Simulation summary

We ran r²SCAN+SOC on HfZrNb2N4 (P3m1, no. 156) and found that its mean density of states in a window of roughly ±0.4 eV centred on EF is 0.258 states/eV per atom. We ran MGGAC on a neutral copper-on-gold antisite defect (Cu_{Au}) (next to 1 Cu, 1 Ni and 6 Sn) in Ni2Au3CuSn6 (P-3m1, no. 164) (36-atom cell) and found that its mean density of states in a window of roughly ±0.4 eV centred on EF is 0.372 states/eV per atom. When a zinc-on-gallium substitution (Zn_{Ga}) (10-fold site) in YRuGa3 (Pm-3m, no. 221) (1 in 18) is calculated with DFT (PBEsol), the mean density of states in a window of roughly ±0.4 eV centred on EF is 0.433 states/eV per atom. We ran DFT (r2SCAN) on HfIrRhSn (I-4m2) (remark: doubtful: the average over energy may be far from the value at the Fermi level itself, and can even change the other way) and found that its mean density of states in a window of roughly ±0.4 eV centred on EF is 0.431 states/eV per atom. When Fe2Co2SiGe (Pmn21, no. 31) is calculated with vdW-DF-cx, the mean density of states in a window of roughly ±0.4 eV centred on EF is 1.007 states/eV per atom, the spin polarisation near the Fermi level is -45.89 % and the largest on-site spin moment is 2.200 Bohr magnetons. We ran BEEF-vdW on a phosphorus-on-sulfur substitution (P_{S}) (4-fold site) in Sc3S4 (Cmmm, no. 65) (25% P) and found that its mean density of states in a window of roughly ±0.4 eV centred on EF is 0.228 states/eV per atom. We ran DFT (r2SCAN) on Pd3Hg4 (Immm, no. 71) and found that its mean density of states in a window of roughly ±0.4 eV centred on EF is 0.323 states/eV per atom. When a neutral native carbon interstitial (C_{i}) in TaTi3C4 (Cmmm, no. 65) (32-atom cell) is calculated with HISS, the mean density of states in a window of roughly ±0.4 eV centred on EF is 0.162 states/eV per atom. When an indium-on-aluminum substitution (In_{Al}) (next to 1 N) in Al8C3N4 (R-3m, no. 166) (1 in 24) is calculated with TM, the mean density of states in a window of roughly ±0.4 eV centred on EF is 0.099 states/eV per atom. We ran hybrid DFT (HSE06) on YIr3B2 (P6/mmm, no. 191) and found that its mean density of states in a window of roughly ±0.4 eV centred on EF is 0.246 states/eV per atom, its VRH shear modulus G is 140.1 GPa, its VRH-averaged elastic modulus E is 358.5 GPa, its single-crystal elastic constant C11 is 494.1 GPa, its single-crystal elastic constant C12 is 129.2 GPa and its single-crystal elastic constant C13 is 216.4 GPa. We ran r²SCAN+SOC on a neutral aluminum-on-iridium antisite defect (Al_{Ir}) in Ir2RhAl3 (P4/mmm, no. 123) (24-atom cell) and found that its mean density of states in a window of roughly ±0.4 eV centred on EF is 0.304 states/eV per atom. We ran DFT (PBEsol) on a zinc-on-magnesium substitution (Zn_{Mg}) in MgScCo4B4 (P4/mmm, no. 123) (1 in 4) and found that its mean density of states in a window of roughly ±0.4 eV centred on EF is 0.414 states/eV per atom. We ran TM on a neutral ruthenium-on-nickel antisite defect (Ru_{Ni}) in RuNi4Al5 (P4/m, no. 83) (30-atom cell) and found that its mean density of states in a window of roughly ±0.4 eV centred on EF is 0.443 states/eV per atom. When Si4C3Ge (Pmn21, no. 31) is calculated with v2-sregTM, the mean density of states in a window of roughly ±0.4 eV centred on EF is 0.123 states/eV per atom. When TbAg2Si2 (I4/mmm, no. 139) is calculated with DFT (PBEsol), the mean density of states in a window of roughly ±0.4 eV centred on EF is 1.464 states/eV per atom, the spin polarisation near the Fermi level is -83.68 % and the largest on-site spin moment is 5.835 Bohr magnetons. Measurements on EuCu2Ge2 (I4/mmm) find an ordered moment of 6.7 μB (polycrystal, for Eu, 5 K, neutron powder diffraction). When EuCu2Ge2 (Fmmm) is calculated with DFT (r2SCAN), the mean density of states in a window of roughly ±0.4 eV centred on EF is 1.324 states/eV per atom, the spin polarisation near the Fermi level is 77.79 % and the largest on-site spin moment is 6.396 Bohr magnetons. When a neutral vacancy on the zirconium sublattice (V_{Zr}) (11-fold site) in Zr6PtGe2 (P31m, no. 157) (27-atom cell) is calculated with DFT (r2SCAN), the mean density of states in a window of roughly ±0.4 eV centred on EF is 0.956 states/eV per atom. We ran DFT (r2SCAN) on Zr2Ta3Si4 (P21/c) and found that its mean density of states in a window of roughly ±0.4 eV centred on EF is 0.334 states/eV per atom. When In5AlAs3Sb3 (Amm2, no. 38) is calculated with TM, the mean density of states in a window of roughly ±0.4 eV centred on EF is 0.347 states/eV per atom. When a sulfur-on-nitrogen substitution (S_{N}) (next to 2 Fe) in Ca2FeN2 (C2/m, no. 12) (1 in 12) is calculated with DFT (PBEsol) (remark: not the ground state), the mean density of states in a window of roughly ±0.4 eV centred on EF is 0.386 states/eV per atom, the spin polarisation near the Fermi level is 1.10 %, the M_tot per cell is 10.82 Bohr magnetons and the largest on-site spin moment is 1.442 Bohr magnetons. We ran HSE12s on a neutral Ta-on-W antisite in Ta2WMoC4 (P3m1) (32-atom cell) and found that its mean density of states in a window of roughly ±0.4 eV centred on EF is 0.437 states/eV per atom. When a bismuth-on-palladium substitution (Bi_{Pd}) in palladium diselenide (Pa-3, no. 205) (1 in 8) is calculated with rVV10+SOC, the mean density of states in a window of roughly ±0.4 eV centred on EF is 0.564 states/eV per atom. We ran hybrid DFT (HSE06) on Ti3Sn (Pm-3m, no. 221) and found that its mean density of states in a window of roughly ±0.4 eV centred on EF is 0.896 states/eV per atom. We ran r²SCAN+SOC on an antimony-on-molybdenum substitution (Sb_{Mo}) in WC-type molybdenum monocarbide (1 in 18) and found that its mean density of states in a window of roughly ±0.4 eV centred on EF is 0.262 states/eV per atom.